First-principles data

At the PET-OMat-S (machine-learned potential) level, Cu4LaSn2 (I4/mcm) shows a bulk modulus of 86 GPa.
At the optB88-vdW level, AuSi2 (I4/mmm) shows a density of states within about 0.2 eV of the Fermi level of 0.459 states/eV per atom and a mean Fermi velocity of 9.826 10⁵ m/s.
According to PET-OMAD-S (machine-learned potential), Cd3STe4Zn2 (R3m) has a bulk modulus of 45 GPa.
According to TASK, delafossite CuGaO2 (R-3m) (-0.75% uniaxial strain along [11-20]) has a calculated smallest direct gap of 2.559 eV. As measured, unstrained CuGaO2 (Pna21) has a band gap of 1.47 eV (powder, diffuse reflectance absorption edge).
According to hybrid DFT (HSE06), Nb3Ru (Pm-3n) (+0.5% uniaxial strain along [111]) has a density of states within about 0.2 eV of the Fermi level of 0.556 states/eV per atom, an energy relative to the unstrained cell of 0.180 meV/atom and a uniaxial stress, positive in tension of 0.684 GPa.
At the vdW-DF2 level, LaMnRuP2 (F222) shows a density of states within about 0.4 eV of the Fermi level of 0.598 states/eV per atom.
At the hybrid DFT (HSE06) level, GeMgS2 (P4/mmm) shows a formation energy of -0.8 eV/atom.
According to HSEsol, AlV2 (I4/mcm) (remark: doubtful) has an energy relative to the I4/mmm structure of 284.5 meV/atom.
According to TASK, As3CsCu2Mg2 (Pmmm) has a calculated band gap of 0.0 eV.
According to hybrid DFT (HSE06), CoMoSe4 (P2/c) has a density of states within about 0.4 eV of the Fermi level of 0.357 states/eV per atom.
At the DFT (r2SCAN) level, C5Ti2WZr2 (R-3m) (R-3m order with 0% unlike pairs) shows a volume of 11 Å³/atom.
At the MGGAC level, MgPbS3SeSn2 (Cm) shows a calculated band gap of 0.7 eV.
According to DFT (PBEsol), Co2NiPd6 (Fmmm) (-1.5% biaxial strain in the (001) plane) has a calculated band gap of 0.0 eV.
According to DFT (r2SCAN), C3Si2Sn7 (P3m1) (at 4 GPa) has a density of states within about 0.4 eV of the Fermi level of 0.350 states/eV per atom.
According to BEEF-vdW, Lu6Zn4CdSi (Cmmm) (on the lattice of Sc6Zn4CdSi) has a density of states within about 0.4 eV of the Fermi level of 0.633 states/eV per atom.
At the hybrid DFT (HSE06) level, Hf2GaC (R3m) (remark: doubtful: the average over energy may be far from the value at the Fermi level itself, and can even change the other way) shows a density of states within about 0.2 eV of the Fermi level of 0.188 states/eV per atom.